{"compound": "Zr3Ti3Ge2Sb", "space_group": "P-62m, #189", "method": "HISS", "density of states within about 0.2 eV of the Fermi level [states/eV per atom]": 0.274}
{"compound": "V", "space_group": "Pm-3n, #223", "method": "r2SCAN+SOC", "volume [Å³ per atom]": 14, "observed": "V (Im-3m): volume = 13.85 Å³/atom (diffraction)"}
{"compound": "NiAu2", "space_group": "I4/mmm", "method": "PET-OMat-S (machine-learned potential)", "lowest optical phonon at the zone centre (negative if imaginary) [cm⁻¹]": 79.88}
{"compound": "PbHgBr2I2", "space_group": "C2/m, #12", "method": "HSE06+D3(BJ)", "remark": "without LO-TO splitting", "highest zone-center phonon frequency [cm⁻¹]": 129}
{"compound": "NaLi2As", "space_group": "R3m, #160", "method": "TASK", "mean electron effective mass [electron masses]": 0.26}
{"compound": "HfTi3CN3", "space_group": "Pm-3m, #221", "method": "DFT-LDA", "volume [Å³ per atom]": 10}
{"compound": "Nb4W", "space_group": "I4/m", "method": "HSE12", "volume [Å³ per atom]": 17}
{"compound": "ordered In0.8Al0.2P", "space_group": "Imm2, #44", "method": "HSE06 hybrid DFT", "calculated band gap [eV]": 1.8, "observed": "In0.8Al0.2P (P63mc): band gap = 1.8 eV (nanostructure, 300 K, broad cathodoluminescence peak assigned to the shell)"}
{"compound": "MgCd3S3Se", "space_group": "Cm", "method": "r2SCAN+D3(BJ)", "mean electron effective mass [electron masses]": 0.18}
{"compound": "MgYLu2O", "space_group": "P4/mmm, #123", "method": "vdW-DF-cx", "formation energy [eV per atom]": -1.2}
{"compound": "delta-Pd2Al3", "space_group": "P-3m1", "system": "-1% biaxial strain in the (11-20) plane", "method": "PET-OMat-S (machine-learned potential)", "remark": "without LO-TO splitting", "highest zone-center phonon frequency [cm⁻¹]": 341}
{"compound": "Mg4Pt2SnGe", "space_group": "P-6m2, #187", "method": "DFT-LDA", "density of states within about 0.2 eV of the Fermi level [states/eV per atom]": 0.216}
{"compound": "B5N2P2As", "space_group": "I-4m2, #119", "system": "2.5 GPa", "method": "GFN1-xTB (tight binding)", "lowest optical phonon at the zone centre (negative if imaginary) [cm⁻¹]": 166.8}
{"compound": "In2SeBr4", "space_group": "I4/mmm", "method": "DFT-LDA", "elastic Debye temperature [K]": 146.1}
{"compound": "Zr2TaCN", "space_group": "C2", "system": "on the lattice of Zr2VCN", "method": "HSE12s", "calculated band gap [eV]": 0.0}
{"compound": "Hf2GaP", "space_group": "P63/mmc, #194", "method": "r2SCAN meta-GGA", "density of states within about 0.2 eV of the Fermi level [states/eV per atom]": 0.357}
{"compound": "VAu4", "space_group": "I4/mmm, #139", "method": "MACE-MPA-0 (machine-learned potential)", "bulk modulus [GPa]": 131}
{"compound": "InNbCu4", "space_group": "F-43m, #216", "method": "r2SCAN meta-GGA", "remark": "doubtful", "net magnetic moment [μB per atom]": 0.3}
{"compound": "Ba4SeS3I4", "space_group": "C2, #5", "method": "DFT (PBEsol)", "static dielectric constant": 9}
{"compound": "SrSb2SnO6", "space_group": "R3, #146", "method": "MACE-MPA-0 (machine-learned potential)", "elastic constant C44 [GPa]": 6.42, "highest zone-centre vibration of the computed cell [cm⁻¹]": 630.9, "Poisson's ratio (Hill average)": 0.340, "longitudinal speed of sound in a polycrystal [km/s]": 3.202, "transverse speed of sound in a polycrystal [km/s]": 1.578, "elastic Debye temperature [K]": 200.8}
{"compound": "hexagonal close-packed Ti", "system": "ε_biax = +2.4% in the (10-10) plane", "method": "r2SCAN meta-GGA", "volume [Å³ per atom]": 18, "observed": "unstrained Ti (P63/mmc): volume = 17.64 Å³/atom (diffraction)"}
{"compound": "Hf2Zn", "space_group": "I4/mmm, #139", "method": "PET-OMAD-S (machine-learned potential)", "formation energy [eV per atom]": -0.2}
{"compound": "CrMoPt8", "space_group": "P4/m", "method": "r2SCAN+rVV10", "volume [Å³ per atom]": 15}
{"compound": "Sr2Pt3Zn", "space_group": "R-3m, #166", "method": "DFT (PBEsol)", "volume [Å³ per atom]": 19}
{"compound": "KLaO2", "space_group": "P63/mmc", "method": "HSE06 hybrid DFT", "formation energy [eV per atom]": -2.7}
{"compound": "B2PSb", "space_group": "R3m, #160", "method": "evGW0@r2SCAN", "calculated band gap [eV]": 1.0}
{"compound": "HfTi2Sn", "space_group": "Pmmm, #47", "method": "HSE06 hybrid DFT", "transverse speed of sound in a polycrystal [km/s]": 2.738, "elastic Debye temperature [K]": 338.6}
{"compound": "RbTaF6", "space_group": "Fm-3m, #225", "system": "+2% axial strain in the [001] direction", "method": "DFT (PBEsol)", "calculated band gap [eV]": 6.6}
{"compound": "ordered Si0.5Ge0.25Sn0.25", "space_group": "P3m1, #156", "method": "DFT-LDA", "formation energy [eV per atom]": 0.1}
{"compound": "Y3SiC", "space_group": "Pm-3m, #221", "method": "BEEF-vdW", "volume [Å³ per atom]": 22}
{"compound": "BaMg2AuAg", "space_group": "Fmm2, #42", "method": "DFT (PBEsol)", "density of states within about 0.4 eV of the Fermi level [states/eV per atom]": 0.530}
{"compound": "epsilon-Mn4N", "system": "+0.5% axial strain in the [001] direction", "method": "HSE06 hybrid DFT", "lowest optical phonon at the zone centre (negative if imaginary) [cm⁻¹]": 190.6}